Simulation summary

| Compound | Space group | Functional | Energy of formation [eV per atom] | experiment |
|---|---|---|---|---|
| FeB-type YPt | - | PET-OMat (a learned potential that was trained on PBE), at its own relaxed structure and not DFT's | -1.26 | formation enthalpy -208 kJ/mol, or -1.078 eV/atom (powder, direct synthesis calorimetry at 1473 K) |
| tetragonal WSi2 | - | r²SCAN+D3 | -0.38 | formation enthalpy -91.8 kJ/mol |
| defect chalcopyrite CdIn2Te4 | I-4 | vdW-DF-cx | -0.30 | - |
| gurimite (Ba3V2O8) | - | PBE | -2.90 | - |
| monoclinic KSb | P21/c, #14 | BLYP | -0.52 | formation enthalpy -82.42 kJ/mol, or -0.4271 eV/atom (298.15 K, National Bureau of Standards selected value) |
| SrBi2Nb2O9 | Cmc21 | r²SCAN, corrected for spin-orbit coupling | -2.43 | - |
| chalcopyrite AgAlSe2 | I-42d | PBE | -0.62 | - |
| monoclinic InSb2Se4Br | C2/m, #12 | vdW-DF-cx | -0.42 | - |
| SrBi2O6 | P-31m | LDA | -1.64 | - |
| cubic Fe2GeO4 | Fd-3m, #227 | PBE | -1.23 | - |
| matlockite-type BaClF | P4/nmm, #129 | BLYP | -3.39 | - |
| cubic YbB6 | Pm-3m, #221 | HSEsol | -0.43 | - |
| B2 NiAl | Pm-3m, #221 | LDA | -0.70 | formation enthalpy -118 kJ/mol, or -0.611 eV/atom |
| L21 Co2FeGe | - | RPBE | -0.15 | formation enthalpy -46 kJ/mol, or -0.12 eV per atom (give or take 0.022, at 298 K, by direct synthesis calorimetry) |
| tetragonal Pb4Ga4GeS12 | P-421c, #114 | r²SCAN | -0.73 | - |
| cubic CaZrO3 | Pm-3m | PBE | -3.11 | CaZrO3 (perovskite, Pnma): formation enthalpy -1766.9 kJ/mol (298.15 K) |